Computed values

At the PBE level, SnGe [Imm2] shows an average volume per atom of 30.1 Å³ per atom.

According to LDA, NbO2 [I41/amd] has an average volume per atom of 11.4 Å³ per atom. As measured, NbO2 (I41/a) has a volume of 11.59 Å³/atom (diffraction).

At the PBEsol level, rutile stannic oxide shows an average volume per atom of 12.7 Å³ per atom. Experimentally, it has a volume of 11.92 Å³/atom (diffraction).

At the PET-OMat-S (machine-learned potential) level, Cr$_{2}$N$_{2}$VW [P4mm] shows an average volume per atom of 10.3 Å³ per atom.

According to MACE-MPA-0 (machine-learned potential), Cd$_{3}$Se$_{2}$SnTe$_{2}$ [C2/m] has an average volume per atom of 27.3 Å³ per atom.

At the PBEsol level, ordered In$_{0.75}$Ga$_{0.25}$N [C2/m] shows an average volume per atom of 11.8 Å³ per atom.

According to PET-OMat-S (machine-learned potential), perovskite potassium trifluorozincate [Pm-3m] has an average volume per atom of 14.1 Å³ per atom. Measurements on it find a volume of 13.29 Å³/atom (diffraction).

At the PBE+D3(BJ) level, BrNbP [P-6m2] ((0001) plane strained biaxially by +0.75%) shows an average volume per atom of 19.5 Å³ per atom.

According to WC, wurtzite CdSe [P63mc] has an average volume per atom of 28.1 Å³ per atom. Experimentally, it has a volume of 28.05 Å³/atom (diffraction).

At the PET-MAD-S 1.6 (machine-learned potential) level, titanium orthosilicate (TiSiO$_{4}$) [F-43m] shows an average volume per atom of 20.4 Å³ per atom.

According to Stillinger-Weber (force field), ordered Hg$_{0.5}$Zn$_{0.5}$S [P3m1] (at 8 GPa) has an average volume per atom of 20.5 Å³ per atom.

According to PBE+D3(BJ), wurtzite zinc telluride [P6$_{3}$mc] has an average volume per atom of 28.2 Å³ per atom. Experiment gives ZnTe (P63mc) a volume of 27.59 Å³/atom (diffraction).

At the rev-vdW-DF2 level, LaRhSi3 [I4mm] shows an average volume per atom of 18.3 Å³ per atom.

According to PBEsol, Nb$_{2}$O$_{10}$TaV [Cm] has an average volume per atom of 13.2 Å³ per atom.

At the PBEsol level, BiIn$_{3}$O$_{6}$ [R3] ((11-20) plane strained biaxially by -1%) shows an average volume per atom of 13.5 Å³ per atom.

At the PET-OMat-S (machine-learned potential) level, ordered In$_{0.8}$Ga$_{0.2}$As$_{0.4}$Sb$_{0.6}$ [R3m] ((001) plane strained biaxially by +2%) shows an average volume per atom of 33.6 Å³ per atom.